Computed values

compound, symmetry, case, experiment, method, remark, mean electron effective mass [electron masses]
lead(II) zirconate, "Amm2, no. 38", +1.5% shear strain between [100] and [010], -, r2SCAN, -, 0.36
MgC2, P42/mnm, -, -, PBEsol, -, 0.42
ZrAl₄GeS₁₀, "Amm2, no. 38", -, -, AM05, doubtful, 0.83
C₁₆H₄Cl₄N₄, "P-1, no. 2", at 1 GPa, -, rVV10, -, 2.19
VS2H, R3m, -, -, HSE06+D3(BJ), -, 0.76
zircon-type LuVO4, I41/amd, -0.5% uniaxial strain along [110], -, r2SCAN, -, 1.18
arsenic monoselenide, "P2₁/c, no. 14", +2% uniaxial strain along [010], -, rev-vdW-DF2, -, 0.53
CuGaSi2O6, R3, +2% biaxial strain in the (0001) plane, -, PBEsol, doubtful: the gap is so narrow that the bands may be inverted, 0.35
CoCuK₂H₆, "P-3m1, no. 164", -, -, r²SCAN+rVV10, -, 0.83
GaBiSO₆, "P312, no. 149", -, -, SCAN+rVV10, -, 0.67
C₆H₁₆B₂Cl₄N₂, "P-1, no. 2", +1.5% biaxial strain in the (001) plane, -, r²SCAN+D3(BJ)-ATM, -, 1.09
Bi₂Sr₂BaO₆, "I4/mmm, no. 139", -, -, r²SCAN+D3(BJ)-ATM, -, 0.58
Pb3ZrTi2O9, Cmmm, at 6 GPa, -, WC, doubtful, 0.65
NbLi₃O₈, "I-42m, no. 121", -, -, LDA, -, 0.87
C16H11IO, P1, -, -, LDA, doubtful, 5.08
bismuth oxyselenide, "I4/mmm, no. 139", +1.5% shear strain between [001] and [100], "unstrained Bi2O2Se (body-centred tetragonal, I4/mmm): electron mass = 0.14 m_e (single crystal, in the basal plane, 10 K, ARPES)", LDA, -, 0.17